Calculated properties

[GGA-PBEsol] Sr2ZrTiO6 (space group P4/mmm), on the lattice of Ba2ZrTiO6: threshold energy for strong absorption (10 per micrometer) = 3.016 eV, 589 nm reflectivity = 19.46 %, n(589 nm) = 2.579, imaginary refractive index (589 nm) = 0.010, n(193 nm) = 2.171, imaginary refractive index (193 nm) = 1.395
[r²SCANh] HfS3Se5Sn3 (space group P3m1, #156): threshold energy for strong absorption (10 per micrometer) = 2.567 eV, 589 nm reflectivity = 28.61 %, n(589 nm) = 3.299, imaginary refractive index (589 nm) = 0.051, n(193 nm) = 2.524, imaginary refractive index (193 nm) = 2.188
[revTPSS] As2Fe3HfTi (space group R3m, #160): threshold energy for strong absorption (10 per micrometer) = 1.143 eV, 589 nm reflectivity = 53.62 %, n(589 nm) = 4.639, imaginary refractive index (589 nm) = 2.864, n(193 nm) = 2.049, imaginary refractive index (193 nm) = 2.387
[r²SCAN] CdO3Ti (space group Pnma, #62), -0.8% uniaxial deformation along [001]: threshold energy for strong absorption (10 per micrometer) = 3.032 eV, 589 nm reflectivity = 21.50 %, n(589 nm) = 2.729, imaginary refractive index (589 nm) = 0.000, n(193 nm) = 1.837, imaginary refractive index (193 nm) = 1.145
[r²SCAN] AlLa2O6Sc (space group R-3, #148): threshold energy for strong absorption (10 per micrometer) = 5.186 eV, 589 nm reflectivity = 13.75 %, n(589 nm) = 2.178, imaginary refractive index (589 nm) = 0.000, n(193 nm) = 2.467, imaginary refractive index (193 nm) = 0.972
[revM11] S3Sc2 (space group R-3m, #166): threshold energy for strong absorption (10 per micrometer) = 8.669 eV, 589 nm reflectivity = 10.97 %, n(589 nm) = 1.991, imaginary refractive index (589 nm) = 0.000, n(193 nm) = 2.275, imaginary refractive index (193 nm) = 0.000
[r²SCAN] CuNbO3 (space group P21/c), +0.8% biaxial strain in the (100) plane: threshold energy for strong absorption (10 per micrometer) = 1.534 eV, 589 nm reflectivity = 32.71 %, n(589 nm) = 2.994, imaginary refractive index (589 nm) = 1.359, n(193 nm) = 2.041, imaginary refractive index (193 nm) = 1.462
[r²SCAN] O8Si2SnZr (space group I-4, #82): threshold energy for strong absorption (10 per micrometer) = 4.479 eV, 589 nm reflectivity = 11.78 %, n(589 nm) = 2.045, imaginary refractive index (589 nm) = 0.000, n(193 nm) = 2.317, imaginary refractive index (193 nm) = 0.504
[HSE] Ta2VO6 (space group P42/mnm), +2% biaxial strain in the (001) plane (remark: not the ground state): threshold energy for strong absorption (10 per micrometer) = 1.756 eV, 589 nm reflectivity = 25.19 %, n(589 nm) = 2.723, imaginary refractive index (589 nm) = 0.837, n(193 nm) = 2.381, imaginary refractive index (193 nm) = 1.190
[GGA-PBEsol] Br5ClRb2Sn (space group I4mm, #107): threshold energy for strong absorption (10 per micrometer) = 4.978 eV, 589 nm reflectivity = 13.89 %, n(589 nm) = 2.173, imaginary refractive index (589 nm) = 0.162, n(193 nm) = 2.172, imaginary refractive index (193 nm) = 0.898
[GW (G0W0 from HSE06)] AlAuSe4Sn (space group C2, #5), I-4 configuration: threshold energy for strong absorption (10 per micrometer) = 1.989 eV, 589 nm reflectivity = 31.90 %, n(589 nm) = 3.524, imaginary refractive index (589 nm) = 0.482, n(193 nm) = 2.358, imaginary refractive index (193 nm) = 1.869
[TASK] AsIrTe (space group Pca21, #29), -2.25% uniaxial deformation along [010]: threshold energy for strong absorption (10 per micrometer) = 2.225 eV, 589 nm reflectivity = 43.30 %, n(589 nm) = 4.831, imaginary refractive index (589 nm) = 0.285, n(193 nm) = 2.019, imaginary refractive index (193 nm) = 2.691
[HSE06+D3] I2La2Pb (space group R-3m, #166), biaxially strained by -1% in the (001) plane: threshold energy for strong absorption (10 per micrometer) = 1.028 eV, 589 nm reflectivity = 23.50 %, n(589 nm) = 2.441, imaginary refractive index (589 nm) = 0.961, n(193 nm) = 1.804, imaginary refractive index (193 nm) = 1.871
[LAK] Ge2HgMgP4 (space group I-4, #82), +1.2% uniaxial deformation along [001]: threshold energy for strong absorption (10 per micrometer) = 2.430 eV, 589 nm reflectivity = 33.54 %, n(589 nm) = 3.747, imaginary refractive index (589 nm) = 0.137, n(193 nm) = 1.732, imaginary refractive index (193 nm) = 2.355
[r²SCAN] O6Pb2TiZr (space group P4/mmm, #123): threshold energy for strong absorption (10 per micrometer) = 3.408 eV, 589 nm reflectivity = 22.05 %, n(589 nm) = 2.771, imaginary refractive index (589 nm) = 0.000, n(193 nm) = 2.616, imaginary refractive index (193 nm) = 1.652 [experiment: PbZr0.5Ti0.5O3 (alloy, P4mm): refractive index 2.54 (film, ellipsometry at 633 nm)]
[PBE0] ordered Cd0.25Zn0.75O (space group P-4m2, #115), biaxially strained by -0.75% in the (001) plane: threshold energy for strong absorption (10 per micrometer) = 2.662 eV, 589 nm reflectivity = 12.77 %, n(589 nm) = 2.112, imaginary refractive index (589 nm) = 0.000, n(193 nm) = 1.842, imaginary refractive index (193 nm) = 0.389
[rev-vdW-DF2] HfPtS8Sn2 (space group P3m1, #156), biaxially strained by +3.6% in the (0001) plane: threshold energy for strong absorption (10 per micrometer) = 1.540 eV, 589 nm reflectivity = 37.58 %, n(589 nm) = 3.824, imaginary refractive index (589 nm) = 1.111, n(193 nm) = 2.311, imaginary refractive index (193 nm) = 2.106
[GW (G0W0 from PBEsol)] Sc2VAsO8 (space group Amm2), +0.75% biaxial strain in the (001) plane: threshold energy for strong absorption (10 per micrometer) = 6.120 eV, 589 nm reflectivity = 9.435 %, n(589 nm) = 1.887, imaginary refractive index (589 nm) = 0.000, n(193 nm) = 2.637, imaginary refractive index (193 nm) = 0.438
[HSE] LiSe3ThTl (space group Cmcm, #63): threshold energy for strong absorption (10 per micrometer) = 3.429 eV, 589 nm reflectivity = 22.08 %, n(589 nm) = 2.773, imaginary refractive index (589 nm) = 0.000, n(193 nm) = 1.320, imaginary refractive index (193 nm) = 2.064
[PBEsol0] Ge3PbTe4 (space group R3m, #160), at a pressure of 1 GPa: threshold energy for strong absorption (10 per micrometer) = 1.899 eV, 589 nm reflectivity = 53.64 %, n(589 nm) = 6.227, imaginary refractive index (589 nm) = 1.224, n(193 nm) = 1.226, imaginary refractive index (193 nm) = 2.270
[revTPSS] CInOY (space group P63mc, #186): threshold energy for strong absorption (10 per micrometer) = 2.703 eV, 589 nm reflectivity = 29.22 %, n(589 nm) = 3.342, imaginary refractive index (589 nm) = 0.178, n(193 nm) = 2.090, imaginary refractive index (193 nm) = 1.919
[r²SCAN+rVV10] AgBaBiSr (space group F-43m, #216): threshold energy for strong absorption (10 per micrometer) = 0.674 eV, 589 nm reflectivity = 33.81 %, n(589 nm) = 3.322, imaginary refractive index (589 nm) = 1.181, n(193 nm) = 0.815, imaginary refractive index (193 nm) = 1.506
[r²SCAN] BN5Sc3Y (space group Imm2, #44): threshold energy for strong absorption (10 per micrometer) = 1.763 eV, 589 nm reflectivity = 33.10 %, n(589 nm) = 3.491, imaginary refractive index (589 nm) = 0.839, n(193 nm) = 2.386, imaginary refractive index (193 nm) = 1.434
[M11] Ag2CdSnTe4 (space group I-42m, #121): threshold energy for strong absorption (10 per micrometer) = 4.615 eV, 589 nm reflectivity = 16.42 %, n(589 nm) = 2.363, imaginary refractive index (589 nm) = 0.000, n(193 nm) = 2.515, imaginary refractive index (193 nm) = 0.861
[HSE] Li2BaSiO4 (space group I-42m), -2% biaxial strain in the (100) plane: threshold energy for strong absorption (10 per micrometer) = 7.697 eV, 589 nm reflectivity = 6.867 %, n(589 nm) = 1.710, imaginary refractive index (589 nm) = 0.000, n(193 nm) = 1.941, imaginary refractive index (193 nm) = 0.000
[HLE17] ordered ZnSe0.5S0.5 (space group Pmc21, #26): threshold energy for strong absorption (10 per micrometer) = 3.969 eV, 589 nm reflectivity = 16.86 %, n(589 nm) = 2.393, imaginary refractive index (589 nm) = 0.000, n(193 nm) = 2.123, imaginary refractive index (193 nm) = 1.856
[GGA-PBEsol] Ba3Lu2Se6 (space group I4/mmm, #139): threshold energy for strong absorption (10 per micrometer) = 2.649 eV, 589 nm reflectivity = 25.61 %, n(589 nm) = 3.038, imaginary refractive index (589 nm) = 0.175, n(193 nm) = 1.823, imaginary refractive index (193 nm) = 1.882
[HSE] Ca4F4STe (space group Cmmm, #65), +1.2% uniaxial deformation along [010]: threshold energy for strong absorption (10 per micrometer) = 4.015 eV, 589 nm reflectivity = 12.65 %, n(589 nm) = 2.104, imaginary refractive index (589 nm) = 0.000, n(193 nm) = 2.267, imaginary refractive index (193 nm) = 1.814
[RS-DDH] O10Sr4Zr3 (space group I4/mmm, #139): threshold energy for strong absorption (10 per micrometer) = 6.567 eV, 589 nm reflectivity = 9.689 %, n(589 nm) = 1.904, imaginary refractive index (589 nm) = 0.000, n(193 nm) = 2.474, imaginary refractive index (193 nm) = 0.075
[DFT-LDA] Xe (space group Fm-3m, #225): threshold energy for strong absorption (10 per micrometer) = 6.493 eV, 589 nm reflectivity = 4.586 %, n(589 nm) = 1.545, imaginary refractive index (589 nm) = 0.000, n(193 nm) = 1.909, imaginary refractive index (193 nm) = 0.145 [experiment: Xe (solid, Fm-3m): refractive index 1.49 (at 488 nm, 60 K)]
[r²SCAN] Ba3O8V2 (space group R-3m, #166), -0.5% uniaxial deformation along [1-100]: threshold energy for strong absorption (10 per micrometer) = 4.350 eV, 589 nm reflectivity = 12.93 %, n(589 nm) = 2.123, imaginary refractive index (589 nm) = 0.000, n(193 nm) = 2.146, imaginary refractive index (193 nm) = 0.946
[rMGGAC] BeHg3S4 (space group P-43m), at 1 GPa: threshold energy for strong absorption (10 per micrometer) = 2.937 eV, 589 nm reflectivity = 21.76 %, n(589 nm) = 2.726, imaginary refractive index (589 nm) = 0.232, n(193 nm) = 2.242, imaginary refractive index (193 nm) = 1.404